* V3Cr5 in Im-3m, v_V[0] center, 32-atom supercell, Cr-rich conditions: r2SCAN defect formation enthalpy ΔHf 4.50 eV
* W2VSnS8 in Imm2: rVV10 calculated bandgap 0.00 eV
* rock-salt TaC in Fm-3m, Cu_Ta center, 1/16 substitution: PBEsol (remark: doubtful) substitutional energy 4.72 eV
* (010)-oriented Ba2CaF6 surface in Immm, 11.9 Å thin film: r²SCAN-L calculated smallest valence-to-conduction band gap at the same k-point 3.660 eV
* Nb2Te in P4/nmm, I_Te center, 1/8 substitution: HSE06+D3(BJ) D(E) averaged from about 0.4 eV below to about 0.4 eV above EF 0.527 states/eV per atom
* (11-20)-oriented BaCu surface in R-3m, 6.6 Å thin film: r²SCAN+SOC electron work function 2.47 eV; vs experiment: BaCu (P63/mmc): work function 2.5 eV
* cristobalite-type GeO2 in P41212, In_Ge center, 1/8 substitution: PBEsol+SOC calculated largest spacing between adjacent energy levels near the Fermi level 2.368 eV, calculated E_LUMO − E_HOMO 0.521 eV; vs experiment: undoped GeO2 (rutile, P42/mnm): band gap 4.68 eV
* (110)-oriented Y8FeGa2 surface in C2/m, 14.3 Å thin film: HSE06 D(E) averaged from about 0.2 eV below to about 0.2 eV above EF 0.757 states/eV per atom